{"formula": "ordered YTa0.5Nb0.5N2O", "sg": "#6", "xc": "HSE06", "mass density [g/cc]": 6.929, "mean distance to the closest neighbouring atom [Å]": 2.018, "unit-cell parameter a [Å]": 5.783, "lattice parameter b [Å]": 3.641, "unit cell dimension c [Å]": 6.144, "β (conventional cell) [deg]": 90.26}
{"formula": "Y3Ag2Al7", "sg": "#12", "case": "Ga_Al center (6-fold site), 1 out of 21", "xc": "HSE06", "density of states N(E) averaged over approximately E_F ± 0.4 eV [states/eV per atom]": 0.288}
{"formula": "La3CuO6", "sg": "#10", "xc": "PBEsol", "remark": "doubtful", "electron effective mass [m_e]": 2.46}
{"formula": "Nb2MnFe2Al", "sg": "Cmcm", "xc": "rev-vdW-DF2", "density of states N(E) averaged over approximately E_F ± 0.4 eV [states/eV per atom]": 0.956, "spin polarization near the Fermi level [%]": 25.02, "largest local spin magnetic moment μ_spin [μB]": 1.503}
{"formula": "BeCd2HgTe4", "sg": "#25", "case": "V_Te⁰ center (next to 1 Be), supercell size: 32 atoms", "xc": "HSE06", "theoretical widest gap in the density of states around E_F [eV]": 1.615, "theoretical electronic gap between occupied and empty levels [eV]": 1.615}
{"formula": "Ti5NbSb2", "sg": "P-4m2", "xc": "PET-MAD-S 1.6 (machine-learned potential)", "mean atomic volume [Å^3/atom]": 18}
{"formula": "Ba3Sc2Bi4", "sg": "C2/m", "case": "neutral Sc-on-Bi antisite (3-fold site), 27-atom cell", "xc": "HSE06", "theoretical widest gap in the density of states around E_F [eV]": 0.609, "theoretical electronic gap between occupied and empty levels [eV]": 0.609, "net spin magnetisation per cell [μB]": 4, "largest local spin magnetic moment μ_spin [μB]": 0.893}
{"formula": "ordered LaSi0.5Ge0.5", "sg": "#11", "xc": "HSE06", "theoretical E_g [eV]": 0.0}
{"formula": "ordered Mg0.5Zn0.5O", "sg": "#26", "case": "N_O center (next to 3 Mg and 1 Zn), 1 out of 16", "xc": "LDA", "net spin magnetisation per cell [μB]": 1, "largest local spin magnetic moment μ_spin [μB]": 0.606}
{"formula": "HfRh2Co", "sg": "#123", "xc": "r²SCAN", "density of states N(E) averaged over approximately E_F ± 0.4 eV [states/eV per atom]": 0.621, "spin polarization near the Fermi level [%]": -41.49, "largest local spin magnetic moment μ_spin [μB]": 2.096}
{"formula": "Cr4NiGaS8", "sg": "#119", "case": "Se_S center (next to 3 Cr and 1 Ni), 1 out of 16", "xc": "PET-OMat-S (machine-learned potential)", "substitution energy E_sub [eV]": 0.4}
{"formula": "ordered Cd0.25Hg0.25Zn0.5Se", "sg": "#6", "case": "V_Zn⁰ center (site 2 of 2), 32-atom simulation cell, with respect to the elemental phases", "xc": "rev-vdW-DF2", "remark": "doubtful: it includes the strain energy of another functional's geometry", "E_f [eV]": 2.6}
{"formula": "NiSn4Sb5", "sg": "#69", "xc": "HSE06", "density of states N(E) averaged over approximately E_F ± 0.4 eV [states/eV per atom]": 0.451}
{"formula": "PdAl3", "sg": "#62", "xc": "r²SCAN+SOC", "density of states N(E) averaged over approximately E_F ± 0.4 eV [states/eV per atom]": 0.246}
{"formula": "CaPd4Ga6", "sg": "#187", "case": "Au_Pd center (9-fold site), 1 out of 12", "xc": "r²SCAN+rVV10", "density of states N(E) averaged over approximately E_F ± 0.4 eV [states/eV per atom]": 0.326}
{"formula": "Hg3Se2Te", "sg": "#9", "xc": "PBEsol", "ΔH_f [eV/atom]": -0.2}
{"formula": "Cs2YbBr4", "sg": "#139", "xc": "PET-OMat-S (machine-learned potential)", "ΔH_f [eV/atom]": -1.8}
{"formula": "VCuAl", "sg": "P4/nmm", "xc": "PET-OMAD-S (machine-learned potential)", "bulk modulus B_0 [GPa]": 137}
{"formula": "Co5Pd", "sg": "P4/mmm", "case": "(110) surface, 7.2 Å film", "xc": "AM05", "remark": "doubtful", "spin polarization near the Fermi level [%]": -80.81}
{"formula": "Zr4C2SbS", "sg": "#187", "case": "(11-20) slab, film 6.8 angstroms in thickness", "xc": "PBEsol", "density of states N(E) averaged over approximately E_F ± 0.2 eV [states/eV per atom]": 0.560}
{"formula": "BaSb", "sg": "#189", "case": "La_Ba center (site 2 of 2), 1 out of 18", "xc": "r²SCAN", "remark": "doubtful", "substitution energy E_sub [eV]": 0.1}
{"formula": "Ba3Fe2ZnO9", "sg": "#164", "case": "K_Ba center (site 1 of 2), 1 out of 6", "xc": "r²SCAN", "remark": "doubtful: two programs disagree under PBEsol", "substitution energy E_sub [eV]": 4.7}
{"formula": "chalcopyrite AgAlS2", "case": "Sn_S center, 25% Sn-doped", "xc": "HISS", "theoretical widest gap in the density of states around E_F [eV]": 1.420, "theoretical electronic gap between occupied and empty levels [eV]": 1.420, "lab value": "undoped AgAlS2 (I-42d): band gap 3.13 eV (single crystal, room-temperature gap)"}
{"formula": "Ta2WO6", "sg": "#136", "xc": "r²SCAN", "unit-cell parameter a [Å]": 4.951, "unit cell dimension c [Å]": 8.469, "mass density [g/cc]": 10.27, "mean distance to the closest neighbouring atom [Å]": 2.013, "minimum atomic pair distance r_min [Å]": 1.980}
{"formula": "RbC3O3", "sg": "#12", "case": "C_i⁰ center, supercell size: 28 atoms", "xc": "MN12-SX", "remark": "doubtful", "theoretical widest gap in the density of states around E_F [eV]": 0.917}
{"formula": "ordered SrAu2Ga0.5Al1.5", "sg": "#115", "case": "V_Sr⁰ center, 30-atom simulation cell, with respect to the elemental phases", "xc": "rMS-RPBEl", "remark": "doubtful: it includes the strain energy of another functional's geometry", "E_f [eV]": 3.3}
{"formula": "Pb3SSe2", "sg": "#15", "case": "(010) slab, film 12.8 angstroms in thickness", "xc": "r²SCAN+rVV10", "surface energy σ [J/m²]": 0.5}
{"formula": "SrNi2ZnF8", "sg": "Cmmm", "case": "(100) surface, 10.2 Å film", "xc": "r²SCAN+rVV10", "ionization potential (IP) [eV]": 7.4}
{"formula": "Ni4Zn3Ge", "sg": "#69", "xc": "LAK", "density of states N(E) averaged over approximately E_F ± 0.4 eV [states/eV per atom]": 0.467}
{"formula": "BaPt3", "sg": "#166", "case": "(11-20) slab, film 6.8 angstroms in thickness", "xc": "r²SCAN", "electron work function [eV]": 3.8}
{"formula": "Al4PAs3", "sg": "Pmn21", "case": "neutral As vacancy (site 3 of 3), 32-atom cell", "xc": "r²SCAN", "average outward relaxation of the first-neighbor shell around the defect [Å]": -0.249, "displacement d_max of the most displaced host atom [Å]": 0.573}
{"formula": "Ge2PtSe2Te2", "case": "Bi_Ge center in a sheet, 1 out of 10", "xc": "LDA", "remark": "doubtful", "electron work function [eV]": 5.4}